According to SCAN, SnSi4C in P3m1 (+1.6% biaxial strain in the (0001) plane, other dimensions held) has an average DOS within approximately ±0.2 eV of the Fermi level of 0.143 states/eV per atom.
At the PET-OMat-S (machine-learned potential) level, Ga3PAs2 in Pmm2 (+3% biaxial strain in the (100) plane) shows a total energy per atom referenced to zero strain of 17.48 meV per atom and a direction-averaged in-plane stress σ$_{ip}$ (positive for tension) of 3.934 GPa.
According to LDA, NaPF$_6$ in R-3 has a formation energy of -3.12 eV atom⁻¹.
At the PBEsol level, Ru$_7$Nb$_2$Ta$_5$ in P4/mmm ((001) biaxial strain, ε = +3%) (remark: doubtful) shows a total energy per atom referenced to zero strain of 24.25 meV per atom.
According to PBEsol, InGa2AlO6 in R3 (-1.5% uniaxial strain along [1-100]) has a unit-cell edge length c of 13.69 angstrom, a crystal density of 6.202 g/cm³, an average nearest-neighbor distance of 1.929 angstrom, a d$_{min}$(In–first shell) of 2.075 angstrom, a maximum distance from In to its first-shell neighbors of 2.271 angstrom and a mean ε$_{trans}$ of 0.490 %.
According to PBEsol, Ni$_3$PtGeSi$_3$ in Pm (ε_[010] = +2.4%, uniaxial) has an atomic volume of 13.0 A^3/atom.
According to LDA, ordered IrCl₁.₅Br₁.₅ in Pm has a hole eff. mass (directional harmonic avg.) of 2.594 mₑ.
According to rev-vdW-DF2, ZrSnPtSe6 in R3 has an atomic volume of 24.8 A^3/atom.
According to PBE+D3(BJ), tetradymite-type Sb$_2$SeTe$_2$ ((0001) biaxial strain, ε = +1.6%) has a lowest zone-center optical phonon frequency (negative if imaginary) of 49.08 1/cm.
At the PBE+rVV10L level, Y2In in P63/mmc shows an atomic volume of 28.1 A^3/atom. In experiments on it, the volume is 28.26 Å³/atom (diffraction).
At the PBE level, ZrBaTe$_3$ in P6$_3$/mmc (remark: doubtful: it includes the strain energy of another functional's geometry) shows a formation energy of -1.17 eV atom⁻¹.
According to LDA, Mn$_2$SrCaO$_6$ in P4/mmm (remark: not the ground state) has a highest spin moment of any atom of 2.445 μ_B.
According to PET-OMat-S+D3(BJ) (machine-learned potential), Ga$_3$CaSr$_2$Si$_3$H$_3$ in R3 has a lowest zone-center optical phonon frequency (negative if imaginary) of 99.35 1/cm.
According to PBEsol, Mg2Cd4Se3Te3 in P3m1 (-0.8% uniaxial strain along [11-20]) has a mean ε$_{trans}$ of 0.278 %.
At the SevenNet-0 (machine-learned potential) level, Al$_2$In$_2$P$_3$As in R3m ((0001) biaxial strain, ε = -3.6%) shows an atomic volume of 23.1 A^3/atom.
According to MACE-MPA-0 (machine-learned potential), ZrHf3O8 in C222 has a B$_0$ of 162 GPa.
At the PET-OMat-S (machine-learned potential) level, SnSi$_2$Ge$_3$ in I-4m2 (+3% biaxial strain parallel to (001), zero out-of-plane strain) shows a lowest zone-center optical phonon frequency (negative if imaginary) of 65.28 1/cm.
According to MACE-MPA-0 (machine-learned potential), CdS in P63mc (on the lattice of CdSe) (remark: without LO-TO splitting) has a highest Γ-point phonon frequency of 227 1/cm. Measurements on CdS (F-43m) find a highest zone-centre phonon of 246 cm⁻¹ (film, 4.1 nm, 100 K, in situ resonant Raman).
According to PBE+U, Mn$_5$Na$_7$O$_{12}$ in C2 has a formation energy of -1.90 eV atom⁻¹.
At the TPSS level, WZrHfC in P-6m2 (ε_[0001] = -1%, uniaxial) shows an average DOS within approximately ±0.2 eV of the Fermi level of 0.879 states/eV per atom.
At the SevenNet-l3i5 (machine-learned potential) level, NbVO$_4$ in Cmmm ((010) biaxial strain, ε = +2%) shows a total energy per atom referenced to zero strain of 14.94 meV per atom and a direction-averaged in-plane stress σ$_{ip}$ (positive for tension) of 9.955 GPa.
According to PBEsol, HfAl$_2$CaO$_6$ in P4/mmm has a crystal density of 6.340 g/cm³, an average nearest-neighbor distance of 1.960 angstrom, an a of 3.631 angstrom, a unit-cell edge length c of 7.319 angstrom and a mean Ca-site bond distance (CN = 12) of 2.683 angstrom.
At the PBEsol level, WFeBa$_2$O$_6$ double perovskite in Fm-3m ((001) biaxial strain, ε = +1%) shows a calculated band-gap energy of 0.00 eV.
At the PBE level, L10 ZnPd (ε_[001] = +1.6%, uniaxial) shows an average DOS within approximately ±0.2 eV of the Fermi level of 0.216 states/eV per atom and a mean Fermi speed of 11.66 10⁵ m/s.
According to PBEsol, Na3As-type Li$_3$P ((0001) biaxial strain, ε = +3%) has a total energy per atom referenced to zero strain of 9.240 meV per atom and a direction-averaged in-plane stress σ$_{ip}$ (positive for tension) of 3.189 GPa.
At the r2SCAN level, BeLa2Sb2Te in P-6m2 (at 1.5 GPa) shows an a of 4.701 angstrom, a unit-cell edge length c of 11.76 angstrom, a crystal density of 4.855 g/cm³, an average nearest-neighbor distance of 2.732 angstrom, a d$_{min}$(Te–first shell) of 3.439 angstrom and a maximum distance from Te to its first-shell neighbors of 3.439 angstrom.
According to PBE, trigonal Mg₃SSeTe in No. 156 (under 2 GPa pressure) has an electron effective mass m* of 0.22 mₑ.
At the HSE06 level, ScN in P6$_3$mc (cell parameters taken from InN) shows a calculated smallest direct gap of 4.162 eV. As measured, unstrained ScN (rock-salt, Fm-3m) has a smallest direct gap of 2.1 eV.
According to r2SCAN, Ni3Pd3InSn in Pmm2 has a crystal density of 9.549 g/cm³, an average nearest-neighbor distance of 2.516 angstrom, an a of 2.912 angstrom, a b lattice parameter of 7.528 angstrom, a unit-cell edge length c of 5.783 angstrom and an avg. 1NN shell distance (Pd site) of 2.805 angstrom.
At the r2SCAN level, antifluorite Mg2Sn in Fm-3m shows a B$_0$ of 46 GPa. In experiments on it, the bulk modulus is 41.3 GPa (Voigt average from measured stiffnesses).
At the LDA level, GaAl2P3 in P3m1 (-2.4% biaxial strain in the (0001) plane, other dimensions held) shows an electron effective mass m* of 0.32 mₑ.
According to SevenNet-0 (machine-learned potential), spinel In$_2$ZnO$_4$ has a Hill shear modulus of 47.90 GPa, a Hill-averaged Young's modulus of 128.5 GPa, a second-order elastic constant C$_{11}$ of 184.3 GPa, a second-order elastic constant C$_{12}$ of 110.7 GPa, a second-order elastic constant C$_{44}$ of 57.10 GPa and a ν$_{VRH}$ of 0.342.